DFT results

Within PET-OMat-S (machine-learned potential), the BaCoTe2O8(100) surface [C2/m] (12.7 Å thick film) is found to have a surface energy γ of 0.59 J/m^2.

Within TASK, the ordered In0.2Al0.8P0.2Sb0.8(100) surface [I-4] (4.8 Å thick film) is found to have a calculated band-gap energy of 0.00 eV.

Within PBEsol, Y2GeSb [Cmcm] is found to have a formation enthalpy of -1.03 eV per atom.

Within rMS-RPBEl, a Sb atom occupying a Sn lattice site (SbSn) (next to 3 Ni and 3 Pd) in PdAuNiSn2 [P3m1] (1 in every 12 substituted) (remark: doubtful: it includes the strain energy of another functional's geometry) is found to have a ΔE_sub of 0.31 eV.

Within PBEsol, a neutral interstitial H atom (H_i) in InAl5N5P [Cm] (36-atom simulation cell) is found to have a D(E) averaged from about 0.4 eV below to about 0.4 eV above EF of 0.115 states/eV per atom.

TiV4Mo [Cmmm] was studied in PET-OMat-S (machine-learned potential), where its transverse acoustic velocity vT in polycrystalline form equals 2.047 km/s and its elastic Debye temperature θD equals 284.6 K.

Within HSEsol, Fe3Ge [Pm-3m] is found to have a D(E) averaged from about 0.4 eV below to about 0.4 eV above EF of 0.318 states/eV per atom, an electron spin polarization in an energy window around EF of -18.18 % and a largest single-site spin moment (m_max) of 2.938 μB. In experiments on it, the ordered moment is 2.2 μB (for Fe, magnetization and Mossbauer spectroscopy).

Co4Zn [I4/m] was studied in MACE-MPA-0 (machine-learned potential) (remark: without LO-TO splitting), where its top zone-centre optical mode equals 229 cm-1.

Zr2Pt2SnSi [R3m] was studied in TASK, where its calculated band-gap energy equals 1.43 eV.

A Be atom occupying a Pt lattice site (BePt) (site 3 of 3) in Pt3Al [P4/mbm] (1 in every 24 substituted) was studied in LDA (remark: doubtful: it includes the strain energy of another functional's geometry), where its ΔE_sub equals -0.22 eV.

the Cu2RhSe4(001) surface [P2/m] (17.1 Å thick film) was studied in r²SCAN, where its surface energy γ equals 0.50 J/m^2.

the Sr3PdSn3Bi2(10-10) surface [P-62m] (7.1 Å thick film) was studied in WC (remark: doubtful), where its E_vac − EF equals 2.35 eV.

Within r2SCAN+D3(BJ), a neutral H interstitial in KHBr2 [P63/mmc] (32-atom cell) is found to have a total magnetic moment per cell of 1 μB and a largest single-site spin moment (m_max) of 0.419 μB.

A C atom occupying a N lattice site (CN) (next to 1 Nb, 1 Ta and 4 Ti) in ordered TiTa0.5Nb0.5N2 [I4/mmm] (1 in every 20 substituted) was studied in HSE06, where its ΔE_sub equals 0.77 eV.

Within r2SCAN+SOC, the SrZn2Sn2(010) surface [P21/m] (4.5 Å thick film) (remark: doubtful) is found to have a D(E) averaged from about 0.2 eV below to about 0.2 eV above EF of 0.435 states/eV per atom.

A Sb atom occupying a Si lattice site (SbSi) in LaCu2GeSi [I4mm] (1 in every 5 substituted) was studied in PBEsol, where its ΔE_sub equals 0.19 eV.

Within rVV10, a neutral N vacancy in NiC2N2S2 [C2/m] (42-atom cell, from the pure elements) is found to have a formation energy of 1.88 eV.

The (110) surface of Y2CoZn [Fm-3m] (4.8 Å film) was studied in PBEsol, where its E_vac − EF equals 2.97 eV.

An Ag atom occupying a Ni lattice site (AgNi) in CrPt2Ni [I-4m2] (1 in every 8 substituted) was studied in PBEsol+DMFT, where its highest long-lived on-site d-electron moment in the paramagnetic (PM) phase equals 2.921 μB and its largest instantaneous d-shell moment m_inst equals 3.344 μB.

Ba8AuAg3 [R-3m] was studied in r²SCAN, where its D(E) averaged from about 0.4 eV below to about 0.4 eV above EF equals 1.032 states/eV per atom.

Within PBEsol, K2TeI4 [I4/mmm] is found to have a ⟨ε∞⟩ of 4.546 and a zero-frequency electronic refractive index (directional average) of 2.132.

Within HSE06, a Cd atom occupying an In lattice site (CdIn) (10-fold site) in Zn2In3 [P63/mmc] (1 in every 18 substituted) is found to have a ΔE_sub of 0.14 eV.

Within PBEsol, a film, in (001) orientation, of BaSnBi2 (≈9-Å-thick layer with the outermost Bi substituted by Sb, indices in the ordered crystal's lattice basis) is found to have an E_vac − EF of 3.65 eV.

A neutral Pd vacancy (10-fold site) in Pd7BiAs2 [Fmmm] (30-atom cell) was studied in mTASK, where its D(E) averaged from about 0.4 eV below to about 0.4 eV above EF equals 0.420 states/eV per atom.

Within SG4, the Sc3Ir2Zn(110) surface [P4/mmm] (9.0 Å thick film) (remark: doubtful: it includes the strain energy of another functional's geometry) is found to have a surface energy γ of 1.77 J/m^2.

Within MN15-L, a neutral Al vacancy defect (VAl) in MgInAl [I4mm] (27-atom simulation cell) is found to have a D(E) averaged from about 0.4 eV below to about 0.4 eV above EF of 0.412 states/eV per atom.

Within HSE06, KBO2 [R-3c] is found to have an a-axis length of 12.77 Å and a lattice constant c of 7.451 Å. In experiments on KBO2 (R-3c), a = 12.77, c = 7.35 Å.

the Mg2IrZn2(100) surface [C2/c] (9.1 Å thick film) was studied in r2SCAN-L, where its D(E) averaged from about 0.2 eV below to about 0.2 eV above EF equals 0.419 states/eV per atom.

the BaAu3Bi3(0001) surface [P63/m] (12.0 Å thick film) was studied in PET-MAD-S 1.6 (machine-learned potential), where its surface energy γ equals 0.44 J/m^2.

Within PBEsol, TiPd3Zn4 [P4/mmm] is found to have a calculated band-gap energy of 0.00 eV.

Within PBEsol, La2FeCo3As2N2 [Cm] is found to have a D(E) averaged from about 0.4 eV below to about 0.4 eV above EF of 0.815 states/eV per atom, an electron spin polarization in an energy window around EF of 0.51 %, a largest single-site spin moment (m_max) of 0.720 μB and an alloy formation enthalpy from the Cmcm parent compounds LaCo2AsN and LaFe2AsN of 0.830 meV atom⁻¹.

Within rVV10, a 2D form of HfV2SnS8 [Pm] (1 monolayer) is found to have an energy of cleavage of 0.41 J/m^2.